| crystal | space group | system | functional | result | experiment |
|---|---|---|---|---|---|
| CsLaHgS3 | Cmcm | start: HSE06 | GW (G₀W₀@HSE06) | theoretical VBM–CBM gap 3.54 eV | - |
| orthorhombic Ba1 Cl1 F1 | Pnma | - | r2SCAN | r2SCAN electronic dielectric constant 2.90 | - |
| cubic Pa1 Rb1 S3 | Pm3̄m | - | r2SCAN | formation energy per atom -1.82 eV atom⁻¹ | - |
| HgReCl6 | R3 | - | HSE06 | formation energy per atom -0.77 eV atom⁻¹ | - |
| hexagonal Al1 Cs1 O2 | P6₃mc | - | PBE | formation energy per atom -2.43 eV atom⁻¹ | - |
| Au3TlIn8 | Pm-3m | - | r2SCAN | volume per atom 25.3 A^3/atom | - |
| orthorhombic Ag1 Cl2 Cs1 | Pna2₁ | - | r2SCAN | volume per atom 33.2 A^3/atom | Ag1 Cl2 Cs1 (Cmcm): volume 29.84 Å³/atom (diffraction) |
| orthorhombic O7 P2 V1 | Fdd2 | - | r2SCAN+U | volume per atom 12.8 A^3/atom | O7 P2 V1 (P21): volume 12.38 Å³/atom (diffraction) |
| triclinic Cr5 Mn1 O16 | P1̄ | - | r2SCAN+U | volume per atom 13.7 A^3/atom | - |
| Cs3Pd6Se8 | Amm2 | - | r2SCAN | theoretical VBM–CBM gap 0.00 eV | - |
| triclinic Hf2 O9 Ta2 | P1̄ | - | r2SCAN | formation energy per atom -3.40 eV atom⁻¹ | - |
| hexagonal Be2 C3 Ta2 | P6₃/mmc | - | r2SCAN | ρ 10.52 g/cc; atomisation energy per atom 6.99 eV atom⁻¹; DOS(EF) 0.365 per eV per atom | - |
| rhombohedral Cu2 S3 Se1 | R3̄ | metal: Li, role: cathode, start: crystal | r2SCAN+rVV10 | mean Li half-cell voltage on discharge to 1.5 V 2.10 V; capacity for lithium uptake on discharge to 1.5 V 709 mAh/g; volumetric change when discharged against lithium to a 1.5 V cut-off 112 % | - |
| orthorhombic Br2 Cl2 Nb1 | Immm | - | r2SCAN+rVV10 | net magnetization 0.00 μB/atom | - |
| hexagonal B1 C1 Li1 | P6₃/mmc | - | HSE06 | theoretical VBM–CBM gap 1.62 eV | - |
| hexagonal As1 Mn1 Ti1 | P6̄2m | - | PBE | net magnetization 0.11 μB/atom | - |